Lu4Ru7Ge6 (Im-3m): calculated and measured properties

Lattice constant a
- calculated, r2SCAN: 8.239 Å
- experiment: 8.256 Å (U4Re7Si6 type)
- experiment: 8.239 Å (diffraction)

Volume
- calculated, PBE: 16.78 Å³/atom
- calculated, r2SCAN: 16.45 Å³/atom
- experiment: 16.45 Å³/atom (diffraction)